Crystal & Symmetry & Case & Functional & Remark & Result & expt. \\
\hline
BiCl3 (bismuth trichloride) & - & two-dimensional structure & DFT-PBEsol & - & ionization potential (IP) 7.70 eV & - \\
HgSiN2 & P-6m2 & - & DFT (LDA) & - & average DOS within approximately ±0.2 eV of the Fermi level 0.448 states/eV per atom; average v_F 4.161 10⁵ m/s & - \\
Mg3Sb2 & P-3m1 & +0.8% uniaxial strain along [0001] & PBEsol0 & doubtful: the k-points may have missed a band edge, or a crossing of bands & calculated band gap 1.29 eV & unstrained Mg3Sb2 (α, P-3m1): band gap 0.82 eV (298 K) \\
HfWO5 & Pmm2 & - & DFT-PBE & - & E_form -2.60 eV atom⁻¹ & - \\
CsGaF4 & I-4m2 & - & revPBE & - & hole conductivity effective mass (directional harmonic mean) 6.294 m_e & - \\
tetragonal BaTiO3 & P4mm & +1% uniaxial strain along [001] & GW (G₀W₀@PBEsol) & - & calculated E_g (direct) 3.892 eV & unstrained BaTiO3 (P4mm): smallest direct gap 3.05 eV (298 K, optical absorption) \\
NbWTe4 & P-6m2 & -1% uniaxial strain along [11-20] & rev-vdW-DF2 & - & calculated band gap 0.00 eV & - \\
BaSrZr2O6 & Pmm2 & -0.75% biaxial strain in the (001) plane & rigid-ion Morse (force field) & doubtful & V/N 14.4 Å³ per atom & - \\
YRe2SiC & Cmcm & +1.5% [100] uniaxial strain, lateral dimensions fixed & DFT-PBEsol & - & average DOS within approximately ±0.2 eV of the Fermi level 0.438 states/eV per atom; E_strained − E_unstrained 2.497 meV atom⁻¹; uniaxial stress (tension positive) 4.227 GPa & - \\
A15 Nb3Pt & Pm-3n & under 8 GPa & DFT-PBEsol & - & lattice parameter along the a axis 5.070 angstrom; crystal density 12.07 g/cm³; mean NN distance 2.610 angstrom; shortest center-to-vertex distance in the Pt coordination polyhedron 2.834 angstrom; first-shell Pt bond distance (max.) 2.834 angstrom; ΔV/V -3.277 % & Nb3Pt (Pm-3n) at ambient pressure: a = 5.165 Å (single crystal, 300 K, single-crystal X-ray diffraction), density 11.5 g/cm³ \\
CuCo4Ni3 & P-4m2 & - & DFT-PBE & - & E_form 0.05 eV atom⁻¹ & - \\
ZnSiO3 & R32 & +2% biaxial strain in the (0001) plane, other dimensions held & DFT-PBEsol & - & E_strained − E_unstrained 11.73 meV atom⁻¹; mean in-plane stress (negative in compression) 10.62 GPa & - \\